monoclinic Cr3W6Ta2 (space group C2/m) was studied in HSE06, where its density of electronic states g(E) within roughly 0.4 eV on either side of the Fermi level equals 0.394 states/eV per atom.
Within HSE06, trigonal Ti3TaIn2C2 (space group P3m1) is found to have a compression modulus of 158 GPa.
As measured, unstrained Ni3Al (cubic Cu3Au type (L1_2), Pm-3m) has an ordered moment of 0.075 μB (for Ni, magnetisation). γ′-trinickel aluminide (space group Pm-3m) (+2% biaxial strain in (001), no Poisson relaxation) was studied in HSE06, where its density of electronic states g(E) within roughly 0.2 eV on either side of the Fermi level equals 0.232 states/eV per atom, its spin polarization P close to the Fermi level equals 21.08 % and its largest atomic spin magnetic moment equals 0.589 μ_B.
tetragonal SnPtNi6 (space group P4/mmm) was studied in PBEsol, where its E_f equals -0.14 eV atom⁻¹.
Within r2SCAN+D3(BJ), hexagonal ordered W0.5Mo0.5S2 (space group P-6m2) is found to have a volume per atom of 17.9 Å3/atom.
monoclinic ordered RuGe0.5Si0.5 (space group P21) was studied in LDA (remark: doubtful: it includes the strain energy of another functional's geometry), where its E_f equals -0.46 eV atom⁻¹.
Pd2Bi (space group Cmc21) was studied in MACE-MPA-0 (machine-learned potential) (remark: without LO-TO splitting), where its maximum zone-center phonon frequency (no LO-TO splitting) equals 146 cm^-1.
Within RPA@PBEsol, CrGa2 (space group P6/mmm) (remark: doubtful: it includes the strain energy of another functional's geometry) is found to have an E_f of 0.14 eV atom⁻¹.
Experiment gives unstrained CoFe (phase not stated) a band gap of 0 eV (metallic, no gap). Within HSE06, B2 CoFe (space group Pm-3m) ((110)-plane biaxial strain: +4.5%) is found to have a calculated bandgap of 0.00 eV.
Within PET-OMat-S (machine-learned potential), cubic LuLi6Se8 (space group Fm-3m) is found to have an E_f of -0.65 eV atom⁻¹.
Ca2BO3F (space group R-3c) was studied in AM05, where its lowest optical phonon frequency at Γ (imaginary shown as negative) equals 12.11 cm^-1.
ScGaAl2N4 (space group Cm) was studied in HSE06, where its E_f equals -1.28 eV atom⁻¹.
Within AM05, rhombohedral ZrTiPd2Si2 (space group R3m) is found to have a calculated bandgap of 0.80 eV.
Co4Ga3Pb (space group R-3m) was studied in MACE-MPA-0 (machine-learned potential) (remark: without LO-TO splitting), where its maximum zone-center phonon frequency (no LO-TO splitting) equals 221 cm^-1.
AlB2-type niobium diboride (space group P6/mmm) ((10-10)-plane biaxial strain: +1.2%) was studied in LDA, where its volume per atom equals 9.1 Å3/atom.
In experiments on Ba3V2O8 (R-3m), the density is 5.14 g/cm³ (hexagonal, 298 K) and a = 5.781, c = 21.289 Å (powder X-ray diffraction). palmierite-type barium orthovanadate was studied in PBEsol, where its mass per unit volume equals 5.254 g/cc, its avg. NN distance r_NN equals 1.927 angstrom, its length of lattice vector a equals 5.748 angstrom, its c-axis lattice parameter equals 21.27 angstrom and its mean first-shell distance at the Ba site equals 2.830 angstrom.